Simulation summary

crystal & space group & case & functional & remark & result & expt. \\
\hline
SiGe$_{5}$N$_{8}$ & Pm, No. 6 & - & PBEsol & - & calculated E$_{g}$ (direct) 2.374 eV & - \\
HfV$_{3}$N$_{4}$ & P4/mmm, No. 123 & constrained to the HfTi$_{3}$N$_{4}$ lattice & rSCAN & doubtful & DOS near E$_{F}$ (about ±0.2 eV) 0.647 states/eV per atom; spin polarization near the Fermi level 38.61 %; largest atomic spin magnetic moment 1.538 μ_B & - \\
ScAlN$_{2}$ & P4/mmm, No. 123 & 6 GPa & PBE & doubtful & mean electronic dielectric constant ε$_{∞}$ 9.493 & - \\
MgCdS$_{2}$ & P3m1, No. 156 & - & RPBE & - & volume 25.4 Å³/atom & - \\
SrCaNi$_{5}$Zn$_{5}$ & Cmm2, No. 35 & -1.5% [100] uniaxial strain & MACE-MPA-0 (machine-learned potential) & - & volume 15.9 Å³/atom & - \\
SiGe & Imm2, No. 44 & - & GFN1-xTB (tight binding) & without LO-TO splitting & maximum zone-center phonon frequency (no LO-TO splitting) 378 cm-1 & Si0.5Ge0.5 (diamond-type random alloy, Fd-3m): highest zone-centre phonon = 490 cm⁻¹ (film, 300 K, Raman scattering) \\
Hg$_{3}$S$_{2}$Se & C2, No. 5 & - & PBE+D3(BJ) & - & lowest zone-centre optic mode frequency (negative when imaginary) 33.48 cm-1 & - \\
PdBi & P6$_{3}$/mmc, No. 194 & - & PET-OMat-S (machine-learned potential) & - & lowest zone-centre optic mode frequency (negative when imaginary) 74.91 cm-1 & - \\